Calculated properties

[DFT (r2SCAN)] Co5Ga [No. 189]: ΔH_f = -0.02 eV/atom
[the Boltzmann equation for a metal (r2SCAN, scaled by Ziman's formula, with PBEsol's spin-orbit correction)] CuAl2-type NiTa2, spin-orbit: if heavy: phonon-limited resistivity at 77 K from the Ziman formula (r2SCAN, including any spin-orbit correction) = 8.07 uOhm cm
[the Bethe-Salpeter equation (on r2SCAN's bands)] GeK2Te4 [No. 14]: E_b^BSE (lowest singlet exciton) = 0.421 eV, offset above S_1 of the lowest singlet exciton that is not optically dark = 158 meV, energy of the first bright exciton relative to the lowest singlet = 158 meV
[r2SCAN+rVV10] O6SbTlW [No. 46]: computed bandgap energy = 3.40 eV
[DFT (r2SCAN)] MoB-type tungsten monoboride: V/N = 10.3 Å³ per atom; vs experiment: volume 10.27 Å³/atom (diffraction)
[Meep, on r2SCAN] Ti6OF [P-31c]: wire-grid polarizer extinction ratio at 248 nm = 21.0 dB, wire-grid polarizer transmittance at 248 nm = 48 %
[DFT (r2SCAN)] MgMo2O4 [No. 227]: largest atomic magnetic moment = 1.46 μB, μ_0M = 0.00 T, energy change from FM to the most stable non-FM ordering = -474 meV per magnetic atom
[r2SCAN+rVV10] Ag2KPS4 [No. 121]: ρ_calc = 3.89 g/cm³, energy above the lowest-energy combination of other phases = -22 meV per atom, atomisation energy per atom = 3.48 eV/atom
[r2SCAN+U] CuP3O9 [P212121]: computed bandgap energy = 1.09 eV
[Boltzmann equation in r2SCAN] dolomite CaMg(CO3)2 [R-3]: relative coherence contribution to the lattice thermal conductivity at 300 K (BTE, r2SCAN) = 5.05 %, highest-to-lowest directional ratio of lattice thermal conductivity κ_l at 300 K obtained by solving the BTE with r2SCAN force constants = 1.22, lowest directional κ_L at 300 K (r2SCAN, phonon BTE) = 6.25 W/m·K, ⟨Γ/ω⟩ (phonon BTE, r2SCAN, 300 K) = 1.79 %, average κ_L (r2SCAN, 300 K) = 7.17 W/m·K; vs experiment: thermal conductivity 5.52 W/(m K) (dolomite, 298 K)
[perturbation theory (r2SCAN)] Lu2MoO6 [No. 15]: high-frequency dielectric constant used as input to AMSET = 4.6
[hybrid DFT (HSE06)] CdCu2Se2SnTe2 [No. 5]: computed bandgap energy = 0.70 eV
[DFT (r2SCAN)] Ca2IrO6Ru [No. 14]: V/N = 11.4 Å³ per atom
[DFT (r2SCAN)] CN2Zr6 [No. 136]: ΔH_f = -1.16 eV/atom
[r2SCAN's bands fitted to HSE06's (with spin-orbit coupling)] In2PSb [No. 122]: E_g of the adopted band structure in HSE06 with spin-orbit interaction = 0.91 eV
[DFT (r2SCAN)] Ni7Sc4Si6 [No. 229]: net spin moment = 0.00 μ_B/atom
[DFT (r2SCAN)] calcium sulphide [No. 216]: maximum directional lattice thermal conductivity at 300 K from the Boltzmann transport equation with r2SCAN = 16.30 W/m·K
[hybrid DFT (HSE06)] Mg3In2S6 [R3]: computed bandgap energy = 2.73 eV
[r2SCAN+rVV10] Cu2GeSTe3Zn [No. 8]: ρ_calc = 5.78 g/cm³, energy above the lowest-energy combination of other phases = 61 meV per atom, atomisation energy per atom = 3.34 eV/atom, DOS at the Fermi level = 0.01 per eV per atom
[DFT (r2SCAN)] AlB2BiO6 [No. 5]: ρ_calc = 4.35 g/cm³, energy above the lowest-energy combination of other phases = 26 meV per atom, atomisation energy per atom = 5.99 eV/atom
[r2SCAN+DMFT at 600 K with a fixed double counting] CoFe7 [No. 229]: DMFT power factor in the paramagnetic state at 600 K = 0.0 μW/(cm K²)
[phonons alone in r2SCAN, at 300 K] rock-salt ZrC [Fm-3m]: electron λ_mfp (300 K, r2SCAN) = 21.1 nm
[DFT (r2SCAN)] Sn3GeO8 [Immm], (010) surface: E_surf = 1.23 J/m^2
[r2SCAN+DMFT at 600 K, paramagnetic] BaHfNbO6Sr [No. 216], double counting: following, kelvin: 600: paramagnetic DMFT band gap = 0.0 eV